Simulation summary

GeBi2Te4 (R-3m) by HSE06 → theoretical minimum vertical band gap 1.043 eV; vs lab value: band gap 0.2 eV
trigonal RbAlSe₂O₈ (P3̄m1, No. 164), at 4 GPa by HSE06 → theoretical minimum vertical band gap 5.283 eV